Computed values

| crystal | space group | system | functional | remark | result | experiment |
|---|---|---|---|---|---|---|
| Rb6H4ClF | C2/m | - | HSE06 | - | calculated minimum direct band gap 4.256 eV | - |
| CuAu-type copper indium sulfide | - | +1.6% biaxial strain in the (001) plane | HSE06 | - | out-of-plane strain normal to (001) -1.985 % | - |
| tetragonal MnRu<sub>2</sub>PdCo<sub>2</sub> | P4mm | - | SevenNet-l3i5 (machine-learned potential) | not the ground state | formation energy 0.12 eV per atom | - |
| monoclinic Pd<sub>4</sub>CuAu | C2/m | - | r2SCAN | - | average volume per atom 14.9 Å^3/atom | - |
| trigonal GeSnS<sub>2</sub>Te<sub>2</sub> | P-3m1 | on the lattice of HfSnS2Te2 | r2SCAN+D3(BJ) | - | calculated band-gap energy 0.00 eV | - |
| orthorhombic GaNbF<sub>8</sub> | Cmmm | - | WC | doubtful: it includes the strain energy of another functional's geometry | formation energy -2.78 eV per atom | - |
| Nb2VPt | P42/mmc | spins alternating (001) planes | HSE06 | - | magnetic moment 0.00 μB per atom | - |
| monoclinic Mn<sub>2</sub>Se<sub>3</sub> | P2<sub>1</sub>/m | - | r2SCAN | - | magnetic moment 1.60 μB per atom | - |
| monoclinic Cu<sub>4</sub>Ni<sub>2</sub>SiGeO<sub>10</sub> | Cm | +1.5% uniaxial strain along [001] | PBEsol | doubtful: two programs disagree under PBEsol | magnetic moment 0.23 μB per atom | - |
| orthorhombic AlPb<sub>2</sub>NbO<sub>6</sub> | Amm2 | - | r2SCAN | - | directionally averaged hole effective mass (harmonic mean) 0.513 mₑ | - |
| TeO2Cl2 | Fdd2 | - | r2SCAN+rVV10 | - | calculated minimum direct band gap 2.396 eV | - |
| orthorhombic Li<sub>2</sub>MgI<sub>4</sub> | Cmmm | - | r2SCAN | - | average volume per atom 30.8 Å^3/atom | - |
| CaH2O2 | P-3m1 | - | RPA@r2SCAN | - | formation energy -2.02 eV per atom | formation enthalpy -986.1 kJ/mol (298.15 K, assessed experimental reference value) |
| Fe<sub>2</sub>AlB<sub>2</sub> MAB phase | - | +2.4% biaxial strain in the (001) plane | CHGNet 0.3.0 (machine-learned potential) | - | strain energy 6.843 meV atom⁻¹; average in-plane stress (tensile positive) 4.759 GPa | - |
| C6HF5O | Cc | -1% uniaxial strain along [100] | HSE06+D3(BJ) | - | electron effective mass m* 0.64 mₑ | - |
| tetragonal TaIr<sub>8</sub> | I4/mmm | - | MACE-MPA-0 (machine-learned potential) | - | shear modulus (VRH average) 201.7 GPa; VRH-averaged elastic modulus E 515.2 GPa; C11 670.3 GPa; C12 206.4 GPa; C13 278.7 GPa; C33 598.6 GPa | - |
| rhombohedral InGa<sub>4</sub>N<sub>2</sub>As<sub>3</sub> | R3m | +2.4% uniaxial strain along [11-20] | N12 | - | average volume per atom 18.9 Å^3/atom | - |
| orthorhombic lanthanum tantalate | - | +1.5% uniaxial strain along [100] | r2SCAN | - | maximum first-shell bond length around tantalum 2.076 Å; mean transverse normal strain -0.493 % | - |
| La2YIn3Se6 | C2/m | - | PBEsol | - | directionally averaged hole effective mass (harmonic mean) 0.240 mₑ; shear modulus (VRH average) 21.12 GPa; VRH-averaged elastic modulus E 53.78 GPa; polycrystalline Poisson's ratio ν (Hill average) 0.273; longitudinal sound speed in the polycrystalline material 3.473 km s⁻¹ | - |
| monoclinic Rb<sub>2</sub>N<sub>2</sub>F | C2/m | - | PET-MAD-S 1.6 (machine-learned potential) | - | formation energy -1.27 eV per atom | - |
| tetragonal Ni<sub>3</sub>AlS<sub>4</sub> | I-42m | - | PBEsol | - | density of states within about 0.2 eV of the Fermi energy 0.828 states/eV per atom | - |
| orthorhombic Ta<sub>2</sub>CoIrGe<sub>2</sub> | Pmc2<sub>1</sub> | +1.2% biaxial strain in the (100) plane | r2SCAN-L | - | calculated band-gap energy 0.00 eV | - |
| In8NAs7 | R3 | +1.5% shear strain between [1-100] and [0001] | optPBE-vdW | - | strain energy 0.419 meV atom⁻¹; shear stress τ 0.348 GPa | - |
| Mn2Mg5Ga | Pbam | - | r2SCAN+rVV10 | - | density of states within about 0.4 eV of the Fermi energy 0.471 states/eV per atom; spin polarization P close to the Fermi level -29.85 %; highest spin moment of any atom 4.148 μB | - |
| orthorhombic Zr<sub>8</sub>Fe<sub>3</sub>Pt | C222 | - | OFR2 | doubtful: it includes the strain energy of another functional's geometry | formation energy -0.27 eV per atom | - |
| tetragonal NbCu<sub>8</sub> | I4/mmm | - | PET-OMat-S (machine-learned potential) | - | lowest zone-centre optic mode frequency (negative when imaginary) 100.6 cm⁻¹ | - |
| rhombohedral Cd<sub>3</sub>HgZn<sub>4</sub>Se<sub>8</sub> | R3m | - | HSE06 | - | formation energy -0.73 eV per atom | - |
| rhombohedral PuO | R-3m | +2.4% uniaxial strain along [1-100], other dimensions held | PBEsol | - | average nearest-neighbor distance ⟨d<sub>NN</sub>⟩ 2.425 Å; shortest O nearest-neighbour distance 2.425 Å; maximum first-shell bond length around oxygen 2.453 Å | - |
| tetragonal Ir<sub>2</sub>CoNiAl<sub>4</sub> | P4/mmm | - | r2SCAN | - | formation energy -0.83 eV per atom | - |
| monoclinic Y<sub>3</sub>Cu<sub>4</sub>Al<sub>2</sub> | C2/m | - | HSE06 | - | calculated band-gap energy 0.00 eV | - |
| triclinic Pb<sub>4</sub>H<sub>6</sub>Cl<sub>10</sub>Si<sub>4</sub> | P-1 | -1.2% uniaxial strain along [100] | B3PW91 | - | calculated minimum direct band gap 3.381 eV | - |
| Ca2Ru3O8 | C2/m | - | LDA | doubtful: it includes the strain energy of another functional's geometry | formation energy -2.03 eV per atom | - |